Calculated properties

r2SCAN+D3(BJ)-ATM run on Ca3Sr5N4Se [Cm, #8] finished: volume = 25.3 A^3/atom
r2SCAN+SOC run on AlMgBa [I4/mmm, #139], -2% uniaxial strain along [110] finished: volume = 31.7 A^3/atom
PBEsol run on SnCoSb [F-43m, #216] finished: volume = 19.4 A^3/atom
r2SCAN+rVV10 run on Ta4GeSn3 [P-43m, #215] finished: volume = 28.9 A^3/atom
r2SCANh run on Li2KBP2 [I4/mmm, #139] finished: volume = 20.4 A^3/atom
HSE06 run on Hf2MoIn [P4/mmm], at 2 GPa finished: volume = 19.8 A^3/atom
LDA run on In4NAs3 [Pmm2] finished: volume = 23.5 A^3/atom
rVV10 run on Mo2WS4Te2 [Cm, #8], -1% uniaxial strain along [010] finished: volume = 21.1 A^3/atom
EAM (force field) run on TiPtCuAl [F-43m] finished: volume = 15.1 A^3/atom
LDA run on IrRuTaMg [F-43m, #216] finished: volume = 14.7 A^3/atom
r2SCAN run on SnIn2ZnSr [I4mm, #107] finished: volume = 26.6 A^3/atom
OFR2 run on WTa2SiC4 [P3m1, #156], +0.8% biaxial strain in the (0001) plane finished: volume = 13.0 A^3/atom
PET-OMat-S (machine-learned potential) run on Ba4PtPd [C2/m] finished: volume = 47.3 A^3/atom
rVV10 run on Bi3SbSe3Te3 [R3m] finished: volume = 32.4 A^3/atom
PBEsol run on Mo3Rh2Pt [P-6m2] finished: volume = 14.5 A^3/atom
PBEsol run on AgCs2AlF6 [Fm-3m] finished: volume = 16.2 A^3/atom
vdW-DF-C09 run on CaBa3S4 [Cmmm, #65] finished: volume = 29.7 A^3/atom
PBEsol+D3(BJ) run on Cu2RbCs3P2 [Pm, #6] finished: volume = 28.1 A^3/atom
HISS run on MoAs [P-6m2, #187] finished: volume = 15.5 A^3/atom
rMS-RPBEl run on ZnTi [P4/nmm, #129] finished: volume = 15.6 A^3/atom
HSE06+D3 run on SiBr3 [R-3, #148] finished: volume = 36.7 A^3/atom; vs lab value: SiBr3 (C2/m): volume = 33.76 Å³/atom (173 K, diffraction)
LDA run on ZnCu2I4 [P-42m, #111] finished: volume = 28.5 A^3/atom
PET-OMAD-S (machine-learned potential) run on Cs2CaCdP2 [P-4m2] finished: volume = 30.3 A^3/atom
r2SCAN+D3(BJ) run on CdSrAsI [R-3m, #166], -2% biaxial strain in the (0001) plane finished: volume = 31.4 A^3/atom